Compound & Space group & System & Method & Result & measured \\
\hline
W2Mo2Se7Te & P3m1, No. 156 & neutral Se vacancy (V(Se)) (site 5 of 7), 36-atom host supercell & HSE06@PBE & computed largest eigenvalue gap in the neighborhood of the Fermi level 1.171 eV; computed HOMO-LUMO energy gap ΔE_HL 1.171 eV & - \\
MgZn2Te3 & Pmm2 & neutral Zn interstitial, 24-atom cell & PBEsol & computed largest eigenvalue gap in the neighborhood of the Fermi level 0.401 eV; computed HOMO-LUMO energy gap ΔE_HL 0.342 eV & - \\
Mg2SnGeO6 & R3, No. 146 & Al-on-Ge substitution (Al(Ge)), substituted fraction x = 1/4 & HSE03 & computed largest eigenvalue gap in the neighborhood of the Fermi level 4.176 eV; computed HOMO-LUMO energy gap ΔE_HL 0.000 eV; net spin magnetic moment per cell 1 μB; maximum local spin moment 0.143 μB & - \\
AlGaF6 & R-3 & - & PBE & computed largest eigenvalue gap in the neighborhood of the Fermi level 5.766 eV; computed HOMO-LUMO energy gap ΔE_HL 5.766 eV & - \\
GaAl2As3 & P3m1, No. 156 & Si-on-Ga substitution (Si(Ga)), 25% Si-doped & PBEsol & computed largest eigenvalue gap in the neighborhood of the Fermi level 0.731 eV; computed HOMO-LUMO energy gap ΔE_HL 0.000 eV & - \\
BaTa2O6 & Pbam & - & PBE & computed largest eigenvalue gap in the neighborhood of the Fermi level 2.840 eV; computed HOMO-LUMO energy gap ΔE_HL 2.840 eV & BaTa2O6 (orthorhombic): band gap = 4.1 eV \\
TlAlF4 & P4/mmm, No. 123 & - & HSE06 & computed largest eigenvalue gap in the neighborhood of the Fermi level 5.509 eV; computed HOMO-LUMO energy gap ΔE_HL 5.509 eV & - \\
ordered Sn0.75Ge0.25O2 & Pmm2, No. 25 & neutral Sn vacancy (V(Sn)) (site 6 of 6), 24-atom host supercell & PBE & computed largest eigenvalue gap in the neighborhood of the Fermi level 0.507 eV; computed HOMO-LUMO energy gap ΔE_HL 0.000 eV & - \\
CsMgCl3 & P6_3/mmc, No. 194 & - & HSE06@PBE & computed largest eigenvalue gap in the neighborhood of the Fermi level 6.701 eV; computed HOMO-LUMO energy gap ΔE_HL 6.701 eV & band gap = 8.5 eV \\
CoSb3 & Im-3, No. 204 & - & PBE0 & computed largest eigenvalue gap in the neighborhood of the Fermi level 1.384 eV; computed HOMO-LUMO energy gap ΔE_HL 1.384 eV & band gap = 0.04 eV (from Shubnikov-de Haas data, p-type) \\
ScGaAl2N4 & Pm & O substituting for N (next to 1 Al, 2 Ga and 1 Sc), under +1.6% of biaxial strain in the (001) plane ({10-10} on the underlying hexagonal axes), 12.5% O & HSE06 & computed largest eigenvalue gap in the neighborhood of the Fermi level 3.191 eV; computed HOMO-LUMO energy gap ΔE_HL 0.000 eV & - \\
stannite Cu2ZnGeSe4 & I-42m & Mg substituting for Cu, 1 in 8 & PBE & computed largest eigenvalue gap in the neighborhood of the Fermi level 0.269 eV; computed HOMO-LUMO energy gap ΔE_HL 0.000 eV & undoped Cu2ZnGeSe4 (phase not stated): band gap = 1.6 eV (direct) \\